When rhombohedral LaLuAl₂O₆ (space group No. 155) is calculated with PBE, the CBM effective mass is 1.69 m_0.
We ran r2SCAN on rhombohedral TaMo₃N₄ (space group No. 166) and found that its D(E) averaged from about 0.2 eV below to about 0.2 eV above EF is 0.618 states/eV per atom.
We ran MACE-MPA-0 (machine-learned potential) on cubic Ca₂AuN (space group No. 225) (pressurized to 10 GPa) and found that its volume is 17.7 Å³ per atom. In experiments on Ca2AuN (Cmcm) at ambient pressure, the volume is 19.89 Å³/atom (diffraction).
We ran r2SCAN on niobium indium carbide MAX phase ((112̄0) biaxial strain, ε = -0.75%) and found that its D(E) averaged from about 0.2 eV below to about 0.2 eV above EF is 0.431 states/eV per atom, its strain energy Es is 2.144 meV per atom and its average in-plane stress (σxx + σyy)/2 (tensile > 0) is -2.692 GPa.
We ran MACE-MPA-0 (machine-learned potential) on orthorhombic In₃GaNAs₃ (space group No. 25) and found that its volume is 24.1 Å³ per atom.
When Ni3Sn (space group Fm-3m) is calculated with PET-OMat-S (machine-learned potential), the volume is 13.0 Å³ per atom. In experiments on Ni3Sn (Fm-3m), the volume is 13.37 Å³/atom (diffraction).
When HfTi2N2O (space group I4mm) (-1.5% biaxial strain in the (001) plane) is calculated with PET-OMat-S (machine-learned potential), the strain energy Es is 8.783 meV per atom and the average in-plane stress (σxx + σyy)/2 (tensile > 0) is -9.237 GPa.
We ran PBE on akimotoite (magnesium metasilicate) (space group No. 148) (under biaxial strain of -3% in the (0001) plane, other dimensions fixed) and found that its strain energy Es is 30.88 meV per atom and its average in-plane stress (σxx + σyy)/2 (tensile > 0) is -18.83 GPa.
We ran PBE+D4 on rocksalt indium phosphide (space group No. 225) and found that its volume is 20.6 Å³ per atom. Experiment gives InP (F-43m) a volume of 25.27 Å³/atom (diffraction).
We ran PBEsol on trigonal In₆N₅P (space group No. 156) (remark: doubtful) and found that its D(E) averaged from about 0.4 eV below to about 0.4 eV above EF is 0.064 states/eV per atom.
When Ru6Ge2Si (space group P-6) (+0.5% biaxial strain in the (0001) plane) is calculated with PBEsol, the volume is 13.9 Å³ per atom.
We ran PBEsol on Al3InP4 (space group P-43m) and found that its softest optical mode frequency at q = 0 (negative if unstable) is 91.31 cm-1.
We ran PBEsol on cubic perovskite lanthanum aluminate ((001) biaxial strain, ε = -0.75%) and found that its strain energy Es is 1.688 meV per atom and its average in-plane stress (σxx + σyy)/2 (tensile > 0) is -3.109 GPa.
We ran PET-OMat-S+D3(BJ) (machine-learned potential) on a sheet of Bi2Te3 (+2% uniaxial strain along a shortest lattice vector) and found that its strain energy Es is 1.784 meV per atom and its σ2D (uniaxial, tensile positive) is 0.841 N/m.
We ran PBE on rocksalt calcium sulfide (pressurized to 0.5 GPa) and found that its hole eff. mass (directional harmonic avg.) is 0.503 m_0.
When monoclinic In₂GeSiO₇ (space group No. 8) ((100) biaxial strain, ε = +0.75%) is calculated with MACE-MPA-0 (machine-learned potential), the volume is 13.0 Å³ per atom.
When trigonal Li₂Ba₂Mg₂O₅ (space group No. 164) is calculated with PBEsol, the hole eff. mass (directional harmonic avg.) is 1.085 m_0.
We ran PBE on tetragonal TaNi₂ (space group No. 139) ((100) biaxial strain, ε = +0.75%) and found that its volume is 13.3 Å³ per atom. As measured, unstrained TaNi2 (I4/mmm) has a volume of 13.11 Å³/atom (diffraction).
When orthorhombic ordered Ta₀.₂₅Nb₀.₇₅P (space group No. 25) ((010) biaxial strain, ε = +2.4%) is calculated with SCAN, the theoretical bandgap energy is 0.00 eV.
When Hf2MoSi6 (space group I4/mmm) is calculated with r2SCAN, the E_f is -0.34 eV atom⁻¹.
We ran r2SCAN on Pd8Ge3Si (space group Pmm2) (on the lattice of Ni8Ge3Si) and found that its D(E) averaged from about 0.4 eV below to about 0.4 eV above EF is 0.305 states/eV per atom.
We ran PBEsol on tetragonal Ta₂RuCu (space group No. 99) and found that its basal-plane ρλ is 13.10 10⁻¹⁶ Ω m² and its ρλ along the c-axis is 17.38 10⁻¹⁶ Ω m².
We ran PBEsol+U on monoclinic MnZnS₂ (space group No. 8) and found that its net magnetization is 0.00 Bohr magnetons per atom.
We ran r2SCAN+rVV10 on rhombohedral ordered Ge₀.₂Si₀.₈C (space group No. 160) and found that its D(E) averaged from about 0.2 eV below to about 0.2 eV above EF is 0.157 states/eV per atom.
We ran PBEsol on α-germanium nitride ((0001) biaxial strain, ε = +1%) and found that its theoretical lowest direct band-gap energy E_dir is 2.038 eV.
We ran PET-OMat-S+D3(BJ) (machine-learned potential) on CuAu-ordered GaAs₀.₅P₀.₅ (space group No. 115) ((001) biaxial strain, ε = -3%) and found that its strain energy Es is 15.36 meV per atom and its average in-plane stress (σxx + σyy)/2 (tensile > 0) is -3.993 GPa.
We ran PET-OMat-S (machine-learned potential) on monoclinic Fe₃CoB₄ (space group No. 6) and found that its compression modulus is 262 GPa.
When 2H-molybdenum ditelluride (uniaxial ε_[112̄0] = +2%, ε⊥ = 0) is calculated with vdW-DF-cx, the softest optical mode frequency at q = 0 (negative if unstable) is 18.45 cm-1.
When Pt (space group Fm-3m) is calculated with PBE, the D(E) averaged from about 0.2 eV below to about 0.2 eV above EF is 1.875 states/eV per atom, the mean carrier speed at the Fermi energy is 4.117 10⁵ m/s, the arithmetic mean of the Voigt and Reuss shear moduli is 53.39 GPa, the VRH Young's modulus is 149.5 GPa, the C11 is 307.3 GPa and the C12 is 220.8 GPa. As measured, it has a shear modulus of 64 GPa (approximate, depends on sample preparation), a Young's modulus of 173 GPa (293 K, 99.9% Pt), a C11 of 347 GPa (cubic, single crystal, 298 K) and a C12 of 250.7 GPa (cubic, single crystal).
When monoclinic InGa₂As₃ (space group No. 6) (ordered Pm structure with 44% unlike-atom pairs) is calculated with PBE0 (remark: doubtful: it includes the strain energy of another functional's geometry), the total energy minus that of the Pm configuration in which 50% of pairs are unlike is -1.892 meV per atom.
When orthorhombic TiSi₂O₆ (space group No. 21) (under uniaxial strain of -0.8% in the [010] direction) is calculated with rigid-ion Morse (force field), the volume is 15.5 Å³ per atom.
We ran PBEsol on monoclinic Sr₄AsNbO₈ (space group No. 12) (remark: doubtful: it includes the strain energy of another functional's geometry) and found that its E_f is -2.57 eV atom⁻¹.